{"formula": "Ir2In3", "sg": "P-3m1", "case": "(0001) surface plane, 16.5 Å film", "xc": "r²SCAN+SOC", "work function Φ [eV]": 4.40}
{"formula": "Ba2TiO4", "sg": "P21/c", "xc": "HSE06", "enthalpy of formation [eV/atom]": -3.13, "expt.": "formation enthalpy = -2243 kJ/mol"}